First-principles data

With SevenNet-l3i5 (machine-learned potential), we obtain for Ni2PtCoSi4 (Pm, #6) ((001)-plane biaxial strain: +2%, cell clamped out of plane) an E_strain of 11.22 meV per atom and a mean in-plane stress (negative in compression) of 6.690 GPa.

With GGA-PBE, we obtain for Bi2PbPt4Sb (Pmm2, #25) (+1.5% isotropic strain within the (001) plane) (remark: doubtful) an E_strain of 4.317 meV per atom.

Calculations on 1T-HfSe2 (P-3m1) with HSE yield a calculated VBM–CBM gap of 0.91 eV. Experimentally, HfSe2 (P-3m1) has a band gap of 1.22 eV (CdI2-type layered hexagonal, single crystal, 300 K, optical absorption).

With MACE-MPA-0 (machine-learned potential), we obtain for tetragonal WSi2 (I4/mmm) (-1.6% biaxial strain in the (001) plane) a lowest zone-centre optic mode frequency (negative when imaginary) of 261.6 cm^-1.

Calculations on Co2Zr (Fd-3m, #227) (+1% isotropic strain within the (001) plane) with EAM (force field) yield an E_strain of 1.765 meV per atom and a mean in-plane stress (negative in compression) of 2.009 GPa.

Calculations on Ti2SrBaO6 (Pmm2, #25) (uniaxial strain ε = +0.75% along [100]) with GGA-PBEsol yield an E_strain of 0.494 meV per atom and a stress along the uniaxial loading direction (positive for tension) of 1.831 GPa.

With MEAM (force field), we obtain for NiCoFe2 (P4mm, #99) (+4.5% [110] uniaxial strain, lateral dimensions fixed) an E_strain of 22.21 meV per atom and a stress along the uniaxial loading direction (positive for tension) of 12.87 GPa.

Calculations on Ti2ZrHfO8 (C222, #21) with r²SCAN yield a V/N of 12.8 Å3/atom.